DFT results

Crystal	Symmetry	System	Theory	Remark	Result	measured
HfBaN2	P4/nmm, No. 129	Hf_i	DD-RSH-CAM	further charges may be stable	transition level (4+/3+) above E_v 2.51 eV; transition level (4+/3+) below E_c 0.10 eV; triple donor level (3+/2+) above E_v 2.56 eV; triple donor level (3+/2+) below E_c 0.06 eV; double donor level (2+/+) above E_v 2.59 eV; double donor level (2+/+) below E_c 0.02 eV	-
PdCaBN	P4/nmm, No. 129	-	r²SCAN	-	shortest B–N bond length 1.36 angstrom; shortest Pd–B bond length 2.27 angstrom; shortest Ca–N bond length 2.38 angstrom	-
wurtzite GaN	P63mc	Cd on Ga's site next to P on N's site	HSE	Cd_Ga–P_N(+4) can rearrange into a lower defect; Cd_Ga–P_N(+4) may not be converged; Cd_Ga–P_N can rearrange into a lower defect	E_bind ((Cd_Ga-P_N)•••• formed from Cd_Ga• + P_N• + 2 h⁺, positive = bound) 2.55 eV	-
Pd5Mn3	Cmmm, No. 65	dilute P solute	r²SCAN	it replaces Mn; with a chemical potential of -0.88 eV for the replaced atom	solution energy E_sol (elemental solute reference) -0.89 eV	-
Eu2PI	R-3m, No. 166	(0001) surface plane, half a layer of I termination above Eu	r2SCAN+rVV10	-	E_surf 0.56 J m-2	-
Ba3As2P4O16	C2/c, No. 15	Sn_As, in the growth that favours it most	r2SCAN with HSE06 band edges	further charges may be stable	formation energy with the Fermi level at midgap 1.23 eV	-
Ir2CaB2	Fddd, No. 70	(0 1 0) surface plane, B termination above CaIr2	r²SCAN	-	mean tensile surface stress (τ_11 + τ_22)/2 2.4 N/m	-
MgZnSe2	Pna21	Zn on Se's site, site 4a at 0.07 0.62 0.37	r2SCAN+rVV10 with HSE06 band edges	further charges may be stable	double donor level (2+/+) above E_v 1.44 eV; double donor level (2+/+) below E_c 1.69 eV; donor level (+/0) above E_v 1.89 eV; donor level (+/0) below E_c 1.24 eV; acceptor level (0/−) above E_v 2.65 eV; acceptor level (0/−) below E_c 0.47 eV	-
BaCu2GeSe4	P3121	Nd on Cu's site	HSE	further charges may be stable; 4f levels left out	transition level (2+/0) above E_v 0.96 eV; transition level (2+/0) below E_c 0.71 eV; transition level (0/2−) above E_v 1.63 eV; transition level (0/2−) below E_c 0.04 eV	-
Mg5SeS4	I4/mmm, No. 139	(1 1 2) surface plane, half a layer of MgSe termination above MgS	r²SCAN	-	mean tensile surface stress (τ_11 + τ_22)/2 1.0 N/m	-
weberite-type TaLa3O7	-	(0 1 1) surface plane, O termination above 2 O	r²SCAN	-	E_SS − E_V (filled surface states) 0.33 eV; mean tensile surface stress (τ_11 + τ_22)/2 1.6 N/m	-
pyrite-type MgTe2	Pa-3	(210) surface, ending in half a plane of Te over half a plane of Mg, half a plane of Te and Te, from the bulk band edges	HSE	-	electron affinity 3.74 eV	-
chalcopyrite SnCdAs2	-	vanadium replacing Sn, in the growth that favours it most	r2SCAN+rVV10 with HSE06 band edges	-	formation energy with the Fermi level at midgap 1.35 eV	-
Pb0.945Sn0.055S	Fm-3m, No. 225	random alloy	r2SCAN+rVV10	-	mean nearest-neighbour Pb–S distance 2.97 angstrom; mean nearest-neighbour Sn–S distance 2.92 angstrom	-
Na4GeO4	P-1, No. 2	C_O, site 2i at 0.35 0.85 0.93	r2SCAN with HSE06 band edges	further charges may be stable	acceptor level (0/−) above E_v 3.90 eV; acceptor level (0/−) below E_c 0.76 eV	-
MgGaF5	C2221	(001) surface, ending in half a plane of F over F, from the bulk band edges	HSE	-	ionization energy 12.01 eV	-
Al2CaSiO6	Cc, No. 9	Mn_Al, site 4a at 0.3 0.4 0.97, in the growth that favours it most	r2SCAN with HSE06 band edges	further charges may be stable	E_form at the VBM (q = -3) 18.51 eV; E_form at the VBM (q = -4) 25.61 eV	-
2H-WS2	P63/mmc	Re on W's site next to interstitial H	r²SCAN	-	transition level (2+/0) above E_v 0.08 eV	-
SnCdCu2Te3S	Cm, No. 8	(1 1 0) surface plane, half a layer of Cd termination above Te, from the bulk band edges	HSE	-	ionization energy 5.19 eV	-
Ni3Mo2O8(TeO3)	C2/m	(11-1) surface, ending in O over NiO, O and NiO2	r2SCAN+U	-	E_surf 0.65 J m-2	-
Zn2PtSc	Pmmn, No. 59	(0 0 1) surface plane, 2 Zn termination above Pt	r²SCAN	-	workfunction 4.36 eV	-
hexagonal La2O3	P-3m1	Ge on La's site next to N on O's site	r²SCAN	Ge_La–N_O(+8) may not be converged; the host may rearrange around N_O(+7); N_O(+7) may not be converged	E_bind ((Ge_La-N_O)•••••••• formed from Ge_La• + N_O•••••••, positive = bound) 0.72 eV	-
AlNb0.25Ta0.75O4	C2/m, No. 12	random alloy	r²SCAN	-	heat of formation -3.17 eV atom⁻¹	-
Y2SiO5	P21/c	O vacancy, site 4e at 0.29 0.07 0.34, in the growth that favours it most	r2SCAN with HSE06 band edges	-	E_form at the VBM (q = +2) -5.90 eV; E_form at the VBM (q = +1) -1.81 eV; E_form at the VBM (q = 0) 1.37 eV; E_form at the VBM (q = -1) 7.23 eV; E_form at the VBM (q = -2) 13.35 eV	-
IrBi6O12	R-3, No. 148	(11-20) surface plane, Bi termination above O and BiO	r²SCAN	-	E_surf 0.30 J m-2	-
TlLi5O4	P4_2/nmc, No. 137	Sn_Tl	r2SCAN with HSE06 band edges	further charges may be stable	unpaired-spin count for q = +1 0.00; unpaired-spin count for q = 0 1	-
HgMgTe2	I-42d, No. 122	Gd_Hg	HSE	4f levels left out	donor level (+/0) above E_v 1.62 eV; donor level (+/0) below E_c 0.01 eV	-
ZrTe2S	P21/m	-	r2SCAN+rVV10	-	exfoliation energy per unit area 21.7 meV/Å²; E_exfol/atom 61 meV atom⁻¹; single-layer electronic density of states at the Fermi energy 0.18 per eV per atom; VB–CB overlap (monolayer) 0.42 eV; work function of the layer 4.82 eV	-
wurtzite AlN	P63mc	C on N's site next to Ca on Al's site	r²SCAN	C_N–Ca_Al(+4) may not be converged	transition level (4+/0) above E_v 0.30 eV	-
Tb2SiCl2	P-3m1, No. 164	Mg_Tb	HSE	4f levels left out	acceptor level (0/−) above E_v 0.03 eV; acceptor level (0/−) below E_c 0.16 eV	-
Sr2NiMoO6	I4/m	-	r2SCAN+U	-	mean atomic volume 12.2 Å^3/atom	volume = 12.16 Å³/atom (diffraction)
BaSrAg2P2	P-3m1	(10-11) surface, ending in half a plane of Sr over Ag, from the bulk band edges	HSE	-	ionization energy 2.35 eV	-